Computed values

According to DFT-r2SCAN, Sc2TaNbO8 (space group P2) has a volume of 12 Å^3/atom.
At the DFT-PBE level, niobium telluride (Nb3Te4) (space group No. 176) shows a volume of 26 Å^3/atom. As measured, it has a volume of 25.69 Å³/atom (diffraction).
At the DFT-PBEsol level, iridium cobalt germanide (IrCoGe2) (space group No. 4) shows a volume of 13 Å^3/atom.
According to RPBE, Na2K2H3Cl (space group I4/mmm) has a volume of 25 Å^3/atom.